| crystal | symmetry | system | experiment | theory | remark | result |
|---|---|---|---|---|---|---|
| RhCuAl | Pmmm | on the lattice of CoCuAl | - | PBE | - | density of states within about 0.2 eV of the Fermi energy 0.791 states/eV per atom |
| ordered KCl$_{0.8}$I$_{0.2}$ | R$\bar{3}$m | - | - | HSE06 | - | calculated E$_g$ (direct) 4.718 eV |
| monoclinic Bi2TiCrO8 | C2 | lattice parameters set to Bi2TiMoO8 values | - | PBE | doubtful | mean NN distance 1.876 Å; average Cr-site bond length (4 nearest neighbors) 1.672 Å |
| HfSe2 | - | sheet, +1.6% uniaxial strain in its plane, at right angles to a shortest lattice vector | - | MACE-MPA-0 (machine-learned potential) | - | minimum optical phonon frequency ω$_{min}$ at the Γ point (imaginary modes negative) 106.5 cm⁻¹ |
| ordered NiGe$_{0.25}$Si$_{0.75}$ | Pm | +2.4% equibiaxial strain in (001) | - | LDA | - | density of states within about 0.2 eV of the Fermi energy 0.248 states/eV per atom; total energy per atom referenced to zero strain 11.77 meV per atom; direction-averaged in-plane stress σ$_{ip}$ (positive for tension) 6.627 GPa |
| TaSi$_5$C$_6$ | P3m1 | - | - | PET-OMat-S (machine-learned potential) | - | mean atomic volume 11 Å³ per atom |
| L12 Ni3Fe | Pm-3m | at 7.5 GPa | Ni3Fe (Pm-3m) at ambient pressure: volume 11.14 Å³/atom (diffraction) | MACE-MPA-0 (machine-learned potential) | - | mean atomic volume 11 Å³ per atom |
| filled skutterudite Fe$_4$NaSb$_{12}$ | - | - | a = 9.177 Å (filled skutterudite) | PBE | - | length of lattice vector a 9.204 Å |
| AlCuAsBr | I2$_1$2$_1$2$_1$ | - | - | PBE | - | bulk modulus B 27 GPa |
| Ga$_3$InP$_3$Sb | Pmm2 | -1.2% strain applied along the [100] axis | - | optB88-vdW | doubtful | density of states within about 0.2 eV of the Fermi energy 0.027 states/eV per atom |
| ordered In$_{0.75}$Ga$_{0.25}$Te | - | sheet, strained -3% along both in-plane axes | - | PBE | - | mean NN distance 2.738 Å; thickness d from the bottommost to the topmost atom 5.709 Å; min. In–1NN distance 2.655 Å; longest In–X distance (X = first-shell neighbor) 2.856 Å |
| Ta2Si3C3Sn2 | R3m | - | - | rev-vdW-DF2 | - | mean atomic volume 15 Å³ per atom |
| half-Heusler TaFeSb | F-43m | - | - | PBE | - | bulk modulus B 176 GPa |
| ordered HgTe$_{0.5}$S$_{0.5}$ | P$\bar{4}$m2 | - | - | PET-OMAD-S+D3(BJ) (machine-learned potential) | - | ΔE$_f$ -0.1 eV atom⁻¹ |
| SnZn$_2$GeN$_4$ | Pc | -0.5% equibiaxial strain in (010) | - | PBE | - | mean atomic volume 13 Å³ per atom |
| ZnSnO3 | C2/m | - | - | PBEsol | doubtful | hole conductivity effective mass (directional harmonic mean) 1.614 m0 |
| AlMg$_3$ | Pm$\bar{3}$m | - | - | CHGNet 0.3.0 (machine-learned potential) | - | bulk modulus B 43 GPa |
| Ni$_5$PdFeRe | P4/mmm | - | - | AM05 | - | density of states within about 0.2 eV of the Fermi energy 1.377 states/eV per atom; spin polarization near the Fermi level -36.29 %; largest on-site spin moment 3.011 μ_B |
| Sn3GeO8 | Immm | - | - | rigid-ion Morse (force field) | - | mean atomic volume 11 Å³ per atom |
| MoWSe$_2$Te$_2$ | P3m1 | at 0.5 GPa | - | LDA | - | hole conductivity effective mass (directional harmonic mean) 1.026 m0 |
| CsPbSnBr5 | Fmmm | - | - | LDA | - | minimum optical phonon frequency ω$_{min}$ at the Γ point (imaginary modes negative) 32.57 cm⁻¹ |
| InSc$_2$N$_3$ | Immm | - | - | RPBE | - | calculated VBM–CBM gap 1.2 eV |
| Al$_3$As$_2$Sb | Imm2 | - | - | PBEsol | - | calculated density 3.917 g cm⁻³; mean NN distance 2.492 Å; length of lattice vector a 4.134 Å; cell parameter along the b axis 12.39 Å; lattice constant c 5.835 Å; average Al-site bond length (4 nearest neighbors) 2.532 Å |
| FeGe$_2$ | Fmmm | strained +4.5% in shear between [100] and [001] | - | PBE | doubtful | total energy per atom referenced to zero strain 5.449 meV per atom |
| Sn$_2$ZrHfO$_8$ | I$\bar{4}$ | - | - | r2SCAN | - | effective mass of electrons 0.45 m0 |
| MgGe$_2$O$_5$ | Cmcm | - | - | PBE | - | mean atomic volume 11 Å³ per atom |
| BiMg$_2$Br | R3m | - | - | LDA | - | ΔE$_f$ -0.6 eV atom⁻¹ |
| VZr$_2$HfO$_8$ | Amm2 | - | - | r2SCAN+rVV10 | doubtful: it includes the strain energy of another functional's geometry | ΔE$_f$ -3.5 eV atom⁻¹ |
| Si-XII | - | - | Si (Fd-3m): volume 20.02 Å³/atom (300 K, diffraction) | PBEsol | - | mean atomic volume 18 Å³ per atom |
| Sr2NbTiO6 | P4/mmm | +2.25% shear strain between [110] and [001] | - | PBE | - | mean NN distance 2.144 Å; min. Sr–1NN distance 2.726 Å; longest Sr–X distance (X = first-shell neighbor) 2.951 Å |
| Ti$_2$SrBaO$_6$ | Cm | -1% equibiaxial strain in (001) | - | rigid-ion Morse (force field) | doubtful; without LO-TO splitting | ω$_{max}$(Γ) 700 cm⁻¹ |
| Sn$_3$Sr$_2$BaO$_9$ | P4/mmm | - | - | optB88-vdW | - | effective mass of electrons 0.17 m0 |